Calculated properties

| Crystal | Space group | System | expt. | Functional | Remark | Result |
|---|---|---|---|---|---|---|
| GeSi<sub>2</sub> | P-3m1 | uniaxial [1-100] strain of -1.2% | - | Tersoff (force field) | - | E(ε) − E(0) 1.348 meV per atom; longitudinal stress in uniaxial tension (+) or compression (−) -1.724 GPa |
| Ca2Sn | Pnma | +2.25% shear strain between [010] and [100] | - | GGA-PBE | - | E(ε) − E(0) 1.357 meV per atom; σ<sub>shear</sub> 0.602 GPa |
| Sr2HfTiO6 | P4/mmm | +1.5% biaxial strain in the (110) plane | - | GGA-PBEsol | - | a-axis lattice constant 5.662 Å; lattice parameter c 4.079 Å; D<sub>calc</sub> 6.319 g/cm³; average nearest-neighbor distance 2.150 Å; shortest center-to-vertex distance in the Sr coordination polyhedron 2.831 Å; maximum distance from Sr to its first-shell neighbors 2.874 Å |
| Si<sub>5</sub>Sn | Amm2 | - | - | GGA-PBE | - | volume 22.6 Å³ per atom |
| NbSi<sub>2</sub>Ti | Immm | uniaxial [010] strain of -1.2% | - | GGA-PBEsol | - | maximum distance from Nb to its first-shell neighbors 2.885 Å; average strain perpendicular to the loading direction 0.272 % |
| HfSnSi2O8 | Pm | +1% biaxial strain in the (001) plane | - | GGA-PBEsol | - | directional harmonic mean hole mass ⟨1/m<sub>h</sub>*⟩⁻¹ 1.653 m0; E(ε) − E(0) 1.906 meV per atom; mean in-plane stress σ<sub>∥</sub> (positive = tensile) 3.312 GPa |
| MgO<sub>2</sub>Zn | C2/m | uniaxial [010] strain of +1% | MgO2Zn (alloy, P63mc): band gap = 4.5 eV (film) | rev-vdW-DF2 | - | calculated E<sub>gap</sub> 1.89 eV |
| S<sub>4</sub>SnTi | C2/m | - | - | rev-vdW-DF2 | - | formation energy -0.92 eV/atom |
| Cu2PbGeS4 | I-4 | +2.4% biaxial strain in the (001) plane, other dimensions held | - | r²SCAN | doubtful | electron band mass 0.52 m0 |
| AuBiPd<sub>3</sub>Sn | P3m1 | - | - | RPBE | - | formation energy -0.26 eV/atom |
| CoNi<sub>3</sub>Pd<sub>2</sub> | C2 | uniaxial [001] strain of -2% | - | GGA-PBEsol | - | density of states within about 0.2 eV of the Fermi energy 1.395 states/eV per atom; DOS spin polarization near E<sub>F</sub> -77.52 %; maximum site-projected spin moment 1.909 μ_B; E(ε) − E(0) 2.733 meV per atom; longitudinal stress in uniaxial tension (+) or compression (−) -3.501 GPa |
| RuSe<sub>3</sub>Sr | Pm-3m | - | - | MS2 | - | density of states within about 0.2 eV of the Fermi energy 1.691 states/eV per atom |
| L10 CoPt | P4/mmm | magnetic ordering: ferromagnetic | - | r²SCAN | doubtful: it includes the strain energy of another functional's geometry | formation energy -0.15 eV/atom |
| Cu<sub>2</sub>LaSb<sub>4</sub>Y | P4mm | biaxial ε<sub>∥</sub> = +1.2%, (110) plane | - | GGA-PBEsol | doubtful | E(ε) − E(0) 3.180 meV per atom |
| HfZr2TiO8 | I-42m | +1.5% uniaxial strain along [110], other dimensions held | - | r²SCAN | - | directional harmonic mean hole mass ⟨1/m<sub>h</sub>*⟩⁻¹ 1.735 m0; E(ε) − E(0) 1.886 meV per atom; longitudinal stress in uniaxial tension (+) or compression (−) 4.219 GPa |
| C | Ia-3 | +1.2% biaxial strain in the (110) plane | unstrained C (Fd-3m): volume = 5.67 Å³/atom (293 K, diffraction) | Tersoff (force field) | - | volume 5.5 Å³ per atom |
| Ga<sub>2</sub>TiZn | P4/mmm | uniaxial [001] strain of +1% | - | LDA | - | density of states within about 0.2 eV of the Fermi energy 0.309 states/eV per atom; mean magnitude of the group velocity on the Fermi surface 6.291 10⁵ m/s |
| NbSi<sub>3</sub>V<sub>4</sub> | I4/mcm | - | - | rev-vdW-DF2 | - | density of states within about 0.4 eV of the Fermi energy 0.767 states/eV per atom |
| S<sub>2</sub>W | P6<sub>3</sub>/mmc | (0001) biaxial strain, ε<sub>∥</sub> = +3.6%, ε<sub>⊥</sub> = 0 | - | PBE+D3(BJ) | - | E(ε) − E(0) 39.55 meV per atom; mean in-plane stress σ<sub>∥</sub> (positive = tensile) 9.561 GPa |
| HfO<sub>2</sub> | Pca2<sub>1</sub> | - | HfO2 (monoclinic, P21/c): formation enthalpy = -1144.7 kJ/mol, or -3.9547 eV/atom (298 K) | LDA | doubtful: it includes the strain energy of another functional's geometry | formation energy -3.89 eV/atom |
| Hg<sub>4</sub>S<sub>7</sub>SeZn<sub>4</sub> | P3m1 | - | - | Stillinger-Weber (force field) | - | volume 22.8 Å³ per atom |
| GaN | - | - | volume = 11.52 Å³/atom (diffraction) | LDA | - | volume 11.2 Å³ per atom |
| N<sub>2</sub>PbTi | P4/nmm | biaxial ε<sub>∥</sub> = -2.4%, (100) plane | - | r²SCAN | - | E(ε) − E(0) 10.42 meV per atom; mean in-plane stress σ<sub>∥</sub> (positive = tensile) -4.916 GPa |
| HgMgSeTe | P4/mmm | - | - | GGA-PBEsol | - | formation energy -0.52 eV/atom |